1. Bi2Sb2STe5 in R3m, -1% uniaxial strain along [11-20]: HSE06+D3 computed smallest direct gap 0.767 eV, energy relative to the unstrained cell 0.309 meV/atom, uniaxial stress, positive in tension -0.602 GPa
2. C6H8As2 in P21/c, at 8 GPa: r2SCAN+D3(BJ) computed smallest direct gap 0.961 eV
3. AlBiO3 in C2/m, No. 12: DFT-HSE06 computed smallest direct gap 4.237 eV
4. BiGeScTe4, free-standing 2D crystal, +1.5% in-plane biaxial strain: GLLB-SC computed smallest direct gap 1.503 eV
5. C3H20N4O10 in Fmm2, No. 42, under 2 GPa: HSE06+D3(BJ) computed smallest direct gap 6.917 eV
6. Mg2Pb3S5 in C2/m, No. 12, same cell size and shape as Pb3Cd2S5: DFT-HSE06 computed smallest direct gap 2.002 eV
7. Ga3Al4P6As in R3m, +1.2% biaxial strain in the (0001) plane: DFT-HSE06 computed smallest direct gap 2.374 eV, energy relative to the unstrained cell 2.400 meV/atom, mean in-plane stress, positive in tension 2.128 GPa
8. Ge5O12Si in Cm, No. 8, under 6 GPa: evGW0@r2SCAN computed smallest direct gap 7.192 eV
9. Cu2GeSe3 in Cc, +2.4% shear strain between [100] and [010]: r2SCAN0 (remark: doubtful) computed smallest direct gap 1.231 eV; vs lab value: unstrained Cu2GeSe3 (Cc): band gap 0.81 eV (300 K, optical absorption edge)
10. CaNb2S6 in C2/m, -3% uniaxial strain along [100]: DFT-HSE06 computed smallest direct gap 1.836 eV, energy relative to the unstrained cell 3.539 meV/atom, uniaxial stress, positive in tension -1.413 GPa
11. AlHS in P1, No. 1: evGW@r2SCAN computed smallest direct gap 4.834 eV
12. ordered ZrS0.5Se1.5 in Pm, No. 6: DFT-HSE06 computed smallest direct gap 1.352 eV
13. calcium metaniobate in C2/m, No. 12: PBEsol0 computed smallest direct gap 5.973 eV
14. C2HgN2 in I-42d, No. 122, under 2 GPa: rev-vdW-DF2 computed smallest direct gap 4.641 eV
15. FeGaO4 in I41md: DFT-HSE06 computed smallest direct gap 1.216 eV, largest spin moment on one atom 2.624 μB
16. Hg2S5Se2Zn5 in R3m, No. 160, +1.6% (0001) biaxial strain, out-of-plane dimension fixed: DFT-HSE06 computed smallest direct gap 1.665 eV, energy relative to the unstrained cell 4.848 meV/atom, mean in-plane stress, positive in tension 2.245 GPa